When V3TiO8 (P2/m, no. 10) (at 15 GPa) is calculated with vdW-DF-C09, the mean density of states in a window of roughly ±0.4 eV centred on EF is 0.460 states/eV per atom, the spin polarization near the Fermi level is 74.75 % and the maximum atom-resolved spin moment is 1.111 μB.

We ran PBE on Hf3ZrO8 (Amm2) and found that its electron effective mass is 0.89 m_e.

When Ti2ZrBa3O9 (Amm2, no. 38) is calculated with PBEsol, the calculated minimum direct energy gap is 2.235 eV.

We ran LDA on Bi4S3Te3 (R3m, no. 160) (+1% uniaxial strain along [1-100]) (remark: doubtful: the gap is so narrow that the bands may be inverted) and found that its electron effective mass is 0.22 m_e.

We ran LDA on Co5N8 (F-43m, no. 216) (on the lattice of Co5O8) and found that its calculated band gap is 0.0 eV.

We ran r2SCAN on Al2Ga2InScN6 (Cm, no. 8) and found that its lattice parameter a is 11.93 Å, its lattice parameter b is 3.271 Å, its c is 7.771 Å, its volumetric mass density is 4.947 g/cm^3, its mean nearest-neighbour (NN) spacing is 1.945 Å and its conventional unit-cell parameter β is 104.6 deg.

We ran GW (G₀W₀@PBEsol) on B1 zinc oxide and found that its calculated band gap is 2.1 eV. Experiment gives ZnO (hexagonal) a band gap of 3.3 eV (298 K, direct, approximate).

We ran HSE06@PBE on tricalcium tungstate (P2_1/c, no. 14) (+0.8% biaxial strain in the (001) plane) and found that its calculated minimum direct energy gap is 5.095 eV.

When lithium hydroxide (R3m, no. 160) (-3% uniaxial strain along [0001]) is calculated with HSE03, the calculated minimum direct energy gap is 6.507 eV.

We ran PBE on BeZnO2 (Pmn21) (-2% biaxial strain in the (001) plane) (remark: doubtful) and found that its E_strained − E_unstrained is 8.167 meV per atom.

When Ti2SiGe (C2/m, no. 12) (+3.6% shear strain between [001] and [010]) is calculated with LDA, the calculated band gap is 0.0 eV.

We ran rev-vdW-DF2 on PHF2 (P2_12_12_1, no. 19) (-0.75% biaxial strain in the (001) plane) and found that its E_strained − E_unstrained is 0.131 meV per atom and its average in-plane stress (tensile positive) is -0.170 GPa.

We ran PET-OMat-S (machine-learned potential) on SnCoN2 (P3m1, no. 156) and found that its B0 is 113 GPa.

We ran PBEsol on Si4C3Ge (Cm, no. 8) and found that its mean density of states in a window of roughly ±0.2 eV centred on EF is 0.217 states/eV per atom.

When simple cubic bismuth is calculated with SCAN, the average volume per atom is 34 Å^3/atom. Experiment gives Bi (R-3m) a volume of 34.99 Å³/atom (4 K, diffraction).

We ran PET-OMat-S+D3(BJ) (machine-learned potential) on MoSeTe (P63mc) and found that its configurational energy relative to the ordered P-6m2 structure containing 0% unlike pairs is -2.962 meV per atom.

When TaLi7O6 (R3, no. 146) (+1.5% uniaxial strain along [1-100]) is calculated with PET-OMat-S (machine-learned potential), the average volume per atom is 9 Å^3/atom.

We ran PBE on rhombohedral double perovskite TaBiBa2O6 (-3% biaxial strain in the (0001) plane, other dimensions held) and found that its electron effective mass is 0.50 m_e.

We ran revTPSS on FeCo2Ni (P4/mmm) (+1% biaxial strain in the (100) plane) and found that its magnetization M is 1.6 Bohr magnetons per atom.

When Ga2Sb3P3As2 (Imm2, no. 44) is calculated with PBE, the volumetric mass density is 4.763 g/cm^3, the mean nearest-neighbour (NN) spacing is 2.490 Å, the lattice parameter a is 3.874 Å, the lattice parameter b is 25.95 Å, the c is 5.184 Å and the average distance from the Sb site to its 4 nearest neighbors is 2.829 Å.

When AlYN2 (P-6m2, no. 187) is calculated with PET-OMat-S (machine-learned potential), the formation energy is -1.1 eV/atom.

When TaCrN2 (P-6) is calculated with PBEsol, the mean density of states in a window of roughly ±0.4 eV centred on EF is 0.426 states/eV per atom, the spin polarization near the Fermi level is 61.72 % and the maximum atom-resolved spin moment is 1.650 μB.

When tin ditelluride (Fd-3m, no. 227) (+3% biaxial strain in the (001) plane, other dimensions held) is calculated with LDA (remark: doubtful), the E_strained − E_unstrained is 11.02 meV per atom.

When HZO (P2_1, no. 4) (+1.2% biaxial strain in the (010) plane) is calculated with PBE0@PBE, the calculated minimum direct energy gap is 6.487 eV.

When CuYTe2 (P3m1, no. 156) (+2.4% biaxial strain in the (10-10) plane, other dimensions held) is calculated with PBEsol, the E_strained − E_unstrained is 12.01 meV per atom and the average in-plane stress (tensile positive) is 2.862 GPa.

We ran r2SCAN on CrPbO3 (Pm-3m, no. 221) (remark: not the ground state) and found that its magnetization M is 0.4 Bohr magnetons per atom.

We ran rev-vdW-DF2 on PtTiS4 (P2/m, no. 10) (remark: doubtful) and found that its electron effective mass is 0.42 m_e.

When Zr2CN (P3m1, no. 156) is calculated with r2SCAN, the mean density of states in a window of roughly ±0.4 eV centred on EF is 0.239 states/eV per atom.

We ran HSE06 on a sheet of PbO and found that its electron affinity (EA) is 1.8 eV.

When Bi2GaIn (R3m, no. 160) is calculated with PBEsol, the volumetric mass density is 7.191 g/cm^3, the mean nearest-neighbour (NN) spacing is 2.784 Å, the lattice parameter a is 4.610 Å, the c is 22.68 Å and the average distance from the Bi site to its 4 nearest neighbors is 2.829 Å.

When TiMoS2Se2 (P3m1) (on the lattice of WMoS2Se2) is calculated with PBE+D3(BJ), the mean density of states in a window of roughly ±0.2 eV centred on EF is 0.235 states/eV per atom.

We ran r²SCAN+rVV10 on rhombohedral chromium(III) chloride (R-3, no. 148) (-2.25% uniaxial strain along [11-20], other dimensions held) and found that its mean nearest-neighbour (NN) spacing is 2.334 Å, its d_min(Cl–first shell) is 2.332 Å and its largest Cl–ligand distance in the first coordination shell is 2.343 Å.